Simulation summary

According to DFT-PBE, BaSrHf2O6 (space group #160) (remark: doubtful) has a hole mass (harmonic mean over directions) of 1.261 m_e. According to EAM (force field), cobalt metal (Co) (space group #229) (remark: doubtful: the cell is unstable against strain in DFT) has a bulk modulus of 203 GPa. In the lab, Co (P63/mmc) shows a bulk modulus of 191 GPa. At the MACE-MPA-0 (machine-learned potential) level, LaYTa2O8 (space group #3) ([010], [100] shear strain component = +3%) shows an energy relative to the unstrained cell of 2.151 meV/atom and a shear stress of 1.702 GPa. At the DFT-PBEsol level, CsMnCl3 (space group R-3m) (-1.5% uniaxial strain along [1-100]) (remark: not the ground state) shows a volume of 26.7 Å³/atom. Experimentally, unstrained CsMnCl3 (R-3m) has a volume of 27.94 Å³/atom (diffraction). According to PET-OMat-S (machine-learned potential), SnPbSi2Ge4 (space group #82) (+1% (001) biaxial strain) has an energy relative to the unstrained cell of 1.457 meV/atom and a mean in-plane stress, positive in tension of 0.875 GPa. According to SevenNet-l3i5 (machine-learned potential), Ge3Sn (space group R3m) (+3% uniaxial strain along [11-20], other dimensions held) has an energy relative to the unstrained cell of 5.606 meV/atom and a uniaxial stress, positive in tension of 2.215 GPa. According to DFT (LDA), CaCdF4 (space group #166) (+2.25% (10-10) biaxial strain) has a volume of 12.7 Å³/atom. According to DFT-PBEsol, TaNbP2 (space group #8) (+1.6% (010) biaxial strain) has an energy relative to the unstrained cell of 8.133 meV/atom and a mean in-plane stress, positive in tension of 5.199 GPa. According to GW (G₀W₀@PBE), Al2SeS (space group #164) (lattice fixed to that of Ga2SeS) has a computed smallest direct gap of 3.290 eV. At the BLYP level, nickel trialuminide (NiAl3) (space group #139) shows a density of states within about 0.2 eV of the Fermi level of 0.502 states/eV per atom and a mean Fermi velocity of 7.108 10⁵ m/s. At the DFT-PBE level, TiVO4 (space group #65) shows a lattice constant a of 6.518 Å, a lattice constant b of 6.578 Å, a lattice constant c of 2.906 Å, a density of 4.340 g/cm³, a mean distance to the nearest neighbour of 1.937 Å and a shortest distance from O to its first shell of neighbours of 1.928 Å. According to DFT-PBEsol, Fe4Co3Pt (space group Im-3m) has a density of 10.51 g/cm³, a mean distance to the nearest neighbour of 2.481 Å, a lattice constant a of 5.729 Å and a mean distance from the Pt site to its 8 nearest neighbours of 2.481 Å. At the DFT-PBE level, ZrHfSiGe (space group #25) shows an energy of formation of -0.55 eV/atom. At the DFT-PBE level, Sr2ZrTiO6 (space group #124) shows a density of 5.174 g/cm³, a mean distance to the nearest neighbour of 2.127 Å, a lattice constant a of 5.664 Å and a lattice constant c of 8.209 Å. At the DFT-r2SCAN level, anatase titanium(IV) oxide (under biaxial strain of +3% in the (001) plane, other dimensions fixed) shows a computed band gap of 2.36 eV. Experimentally, unstrained TiO2 (I41/amd) has an optical gap of 3.2 eV (the edge, not the first allowed direct transition, at room temperature, by optical absorption). According to DFT-PBEsol, LuScSi2O7 (space group #5) (+1.6% (010) biaxial strain) has a longest distance from Si to its first shell of neighbours of 1.647 Å and a strain normal to the (010) plane of -1.675 %. At the GFN1-xTB (tight binding) level, PbSi5C6 (space group #157) shows a lowest optical phonon at the zone centre (negative if imaginary) of 140.2 cm⁻¹. According to DFT-PBE, InScAl2N4 (space group #156) has a lattice constant a of 3.333 Å, a lattice constant c of 10.75 Å, a density of 4.333 g/cm³, a mean distance to the nearest neighbour of 1.973 Å, a shortest distance from In to its first shell of neighbours of 2.102 Å and a longest distance from In to its first shell of neighbours of 2.197 Å. At the rigid-ion Morse (force field) level, SnSi3O8 (space group #25) (under uniaxial strain of -2% in the [001] direction) shows a volume of 9.2 Å³/atom. At the DFT-PBE level, B2 WMo shows a bulk modulus of 283 GPa. According to DFT-r2SCAN, Cd2HgS3 (space group #156) has a bulk modulus of 60 GPa. At the DFT-PBE level, Ti4IrPd3 (space group #123) shows a volume of 15.8 Å³/atom. According to DFT-PBE, Cu2CoAl (space group #156) (lattice fixed to that of Ir2CoAl) has a density of states within about 0.2 eV of the Fermi level of 0.737 states/eV per atom, a mean Fermi velocity of 3.197 10⁵ m/s and a spin polarisation near the Fermi level of -41.57 %. According to TPSS, famatinite Cu3SbS4 (+1.5% (100) biaxial strain) has a density of states within about 0.2 eV of the Fermi level of 0.184 states/eV per atom.